First-principles data

crystal  theory  remark  highest optical phonon frequency at Γ [1/cm]  lab value
1T-TaS₂  PBE+D3(BJ)  without LO-TO splitting  376  TaS2 (2H, P63/mmc): highest zone-centre phonon = 404 cm⁻¹ (single crystal, 300 K, Raman spectroscopy)